Computed values

Within HSE, AgY2NaSe4 (P2/m) (-2% axial strain in the [010] direction) (remark: without LO-TO splitting) is found to have a top zone-centre optical mode of 223 1/cm. Within r²SCAN, OsCs2O2F4 (C2/m) (-1.2% axial strain in the [001] direction) is found to have a lowest Γ-point phonon frequency excluding acoustic modes (imaginary reported as negative) of 58.20 1/cm, a ⟨ε∞⟩ of 2.627 and a static refractive index n(0) averaged over directions of 1.621. Within SevenNet-l3i5 (machine-learned potential), Ag3MnCa2Ge4 (C222) is found to have a GH of 21.31 GPa, a Young's modulus (Voigt–Reuss–Hill average) of 57.29 GPa, a largest normal-mode wavenumber at the simulation cell's Brillouin-zone center of 221.8 1/cm, an enthalpy of mixing ΔH_mix from the I4/mmm end members CaAg2Ge2 and CaMn2Ge2 of 5.273 meV per atom, a Poisson's ratio (Voigt–Reuss–Hill average) of 0.344 and a longitudinal wave velocity of the polycrystalline aggregate of 3.817 km/s. Within TASK, Ag2ZnSiS2Se2 (C2) is found to have an electron effective mass of 0.23 m₀. KSe (P-6m2) was studied in HSE, where its calculated min. direct gap equals 2.105 eV. TlBi2O4F (C2/m) (with the lattice vectors of Bi2InO4F) was studied in r²SCAN, where its average nearest-neighbor distance equals 2.292 Å and its average distance from the Tl site to its 6 nearest neighbors equals 2.274 Å. AgRhSe2 (R-3m) was studied in SCAN, where its formation energy equals -0.27 eV per atom. Within RS-DDH, BiSbP2S2 (P1) is found to have a calculated E_gap of 1.14 eV. Within GGA-PBEsol, Cd2ZnSeTe2 (C222) is found to have a lowest Γ-point phonon frequency excluding acoustic modes (imaginary reported as negative) of 18.18 1/cm. Al5In2P7 (R3m) was studied in r²SCAN, where its hole effective mass (harmonic mean over directions) equals 0.422 m₀. Within GGA-PBEsol, MgCd3S4 (R3m) (-4.5% biaxial strain in the (10-10) plane) is found to have a calculated min. direct gap of 1.227 eV. Within vdW-DF2, GaB2N2P (I-4m2) is found to have a vt (polycrystal) of 4.887 km/s and a θD from the mean sound velocity of 745.5 K. Au5Mn (Cmmm) (with the lattice vectors of MnPd5) was studied in PET-OMat-S (machine-learned potential) (remark: without LO-TO splitting), where its top zone-centre optical mode equals 227 1/cm. Within HSE, ordered Sn0.2Ge0.8Se0.8Te0.2 (R3m) is found to have a mean atomic volume of 25.0 Å3/atom. PbInNb (Cmcm) was studied in DFT-LDA, where its mean density of states in a window of roughly ±0.2 eV centred on EF equals 0.404 states/eV per atom. Within r²SCAN, V4Pt (R-3m) is found to have a formation energy of -0.32 eV per atom. Within GGA-PBEsol, CdHgO2 (P63/mmc) is found to have a mean atomic volume of 16.2 Å3/atom. Experimentally, CdHgO2 (C2/m) has a volume of 15.04 Å³/atom (diffraction). NiWP2 (P63/mmc) was studied in SOGGA, where its mean atomic volume equals 13.1 Å3/atom. Within HSE, TiW4NbC6 (P-6m2) is found to have a mean density of states in a window of roughly ±0.4 eV centred on EF of 0.302 states/eV per atom, a spin polarization near EF of 17.54 % and a maximum atom-resolved spin moment of 0.356 Bohr magnetons. Within HSE, ordered Zn0.25Hg0.75Te (P-43m) is found to have a mean atomic volume of 33.6 Å3/atom. In4AlP4As (Imm2) was studied in PET-OMAD-S (machine-learned potential), where its mean atomic volume equals 24.8 Å3/atom. Within GGA-PBEsol, AuBaAs (P6_3/mmc) is found to have a formation energy of -0.93 eV per atom. Within HSE12s+SOC, ZnPt4Ba (F-43m) is found to have a mean density of states in a window of roughly ±0.2 eV centred on EF of 0.465 states/eV per atom. Within r²SCAN, LuBiO4 (C2/c) is found to have a mean atomic volume of 12.7 Å3/atom. BiZrTi (I4/mmm) was studied in r²SCAN, where its lowest Γ-point phonon frequency excluding acoustic modes (imaginary reported as negative) equals 62.95 1/cm. MgGeN2 (P63/mmc) was studied in HSE, where its formation energy equals 0.21 eV per atom. Within MS-PBEl, Ti2S3 (Immm) (remark: doubtful: the cells may be in different spin or electronic states, so their differences needn't come from the stated change) is found to have a mean density of states in a window of roughly ±0.4 eV centred on EF of 0.521 states/eV per atom. Ca2BeO3 (Imm2) was studied in MACE-MPA-0 (machine-learned potential) (remark: doubtful), where its formation energy equals -2.71 eV per atom. YLaO2H2 (P-4m2) was studied in GGA-PBEsol, where its lowest Γ-point phonon frequency excluding acoustic modes (imaginary reported as negative) equals 97.02 1/cm, its ⟨ε∞⟩ equals 4.997, its static refractive index n(0) averaged over directions equals 2.235 and its Δn (ne − no) equals 0.008. RbKSiF2Cl4 (Cm) was studied in r²SCAN, where its density equals 2.562 g cm⁻³, its average nearest-neighbor distance equals 2.221 Å, its lattice constant a equals 11.27 Å, its unit-cell edge length b equals 6.935 Å, its interaxial angle β in the conventional cell equals 126.9 degrees and its avg. distance from Rb to its 11 NNs equals 3.349 Å. Within BEEF-vdW, α-ThSi2-type LaSi2 (I4_1/amd) is found to have a mean density of states in a window of roughly ±0.2 eV centred on EF of 0.520 states/eV per atom. InBPSb (R3m) was studied in SG4, where its calculated E_gap equals 0.00 eV.